r2SCAN+rVV10 run on monoclinic Cu2GeSeS2 (space group Cc) finished: volume = 19.1 Å³/atom
r²SCAN run on cubic ZnCu2Si (space group Fm-3m) finished: volume = 12.5 Å³/atom
HSE run on trigonal Cu2BaGeS4 (space group P3_121) finished: volume = 21.9 Å³/atom [experiment: Cu2BaGeS4 (P31): volume = 21.65 Å³/atom (diffraction)]
r²SCAN run on monoclinic Nb4CaO8 (space group Cm) finished: volume = 12.3 Å³/atom
r²SCAN run on tetragonal In4BiTe3 (space group I4/mmm) finished: volume = 30.2 Å³/atom
HSE run on tetragonal NbK3O4 (space group I-42m) finished: volume = 21.8 Å³/atom
r²SCAN run on tetragonal AlPt3Ni12 (space group P4/mmm) finished: volume = 11.7 Å³/atom
r²SCAN run on orthorhombic Al5Cu3Sc2 (space group Cmc2_1) finished: volume = 15.8 Å³/atom
r²SCAN run on monoclinic Nd5Se7 (space group C2/m) finished: volume = 28.7 Å³/atom
r2SCAN+rVV10 run on orthorhombic Sn4La3 (space group Cmcm) finished: volume = 31.0 Å³/atom
r²SCAN run on monoclinic CdCu2GeSeS3 (space group Cm) finished: volume = 20.6 Å³/atom
r²SCAN run on Nd3InC (space group Pm-3m) finished: volume = 27.0 Å³/atom [experiment: volume = 26.01 Å³/atom (diffraction)]
r²SCAN run on triclinic CuGe12Si16P3 (space group P1) finished: volume = 20.7 Å³/atom
r²SCAN run on tetragonal Al3Cu12Si (space group P4/mmm) finished: volume = 11.9 Å³/atom
r2SCAN+rVV10 run on monoclinic AlCd2AgSe2S2 (space group Cm) finished: volume = 24.5 Å³/atom
r²SCAN run on orthorhombic GaZnNa (space group Imm2) finished: volume = 19.9 Å³/atom
r²SCAN run on rhombohedral WNb2Ba4O12 (space group R-3m) finished: volume = 14.4 Å³/atom
r²SCAN run on orthorhombic Co2ReB4 (space group Immm) finished: volume = 8.1 Å³/atom
r2SCAN+rVV10 run on rhombohedral PbInRh3S2 (space group R-3m) finished: volume = 18.2 Å³/atom
HSE run on monoclinic HgAg2GeS4 (space group Pc) finished: volume = 23.4 Å³/atom
GGA-PBEsol run on cubic MoSc (space group Pm-3m) finished: volume = 17.5 Å³/atom
r²SCAN run on tetragonal Pd5GeSb (space group P4/mmm) finished: volume = 16.2 Å³/atom
r²SCAN run on Sc2Ni4Ga3 (space group R-3m) finished: volume = 14.2 Å³/atom
r2SCAN+rVV10 run on tetragonal ZnHg2MgS4 (space group I-4) finished: volume = 23.1 Å³/atom
r2SCANh run on bixbyite indium oxide (space group Ia-3) finished: volume = 13.0 Å³/atom [experiment: volume = 12.94 Å³/atom (diffraction)]
r2SCAN+rVV10 run on cubic Rh2LiSb (space group Fm-3m) finished: volume = 14.3 Å³/atom
r²SCAN run on rhombohedral Ga4CdSb4S (space group R3m) finished: volume = 28.2 Å³/atom
r²SCAN run on orthorhombic potassium metatitanate (K2TiO3) (space group Cmcm) finished: volume = 15.8 Å³/atom
r2SCAN+rVV10 run on orthorhombic AgLi3Ge (space group Cmcm) finished: volume = 15.2 Å³/atom
r2SCAN+U run on trigonal PtCoAsO6 (space group P312) finished: volume = 9.3 Å³/atom
r2SCAN+rVV10 run on monoclinic In2CuAgTe2S2 (space group C2) finished: volume = 26.7 Å³/atom
r2SCAN+rVV10 run on AgHg2InSe4 (space group I-42m) finished: volume = 28.3 Å³/atom